Calculated properties

KAu3S2 (space group C2/m); HSE06@PBE; calculated minimum vertical band gap 2.258 eV
rhombohedral perovskite cesium germanium iodide; PBEsol (remark: doubtful); calculated E_gap 0.41 eV [measured: band gap = 1.6 eV]
MgZn3O4 (space group P3m1), -1.5% biaxial strain in the (10-10) plane; PBE; calculated minimum vertical band gap 1.089 eV [measured: Mg0.25Zn0.75O (alloy, wurtzite, P63mc): band gap = 3.8 eV (film, 300 K, optical absorption)]
β-titanium; LDA; near-Fermi-level density of states (DOS, window half-width ≈ 0.2 eV) 2.019 states/eV per atom; average band velocity magnitude at EF 3.296 10⁵ m/s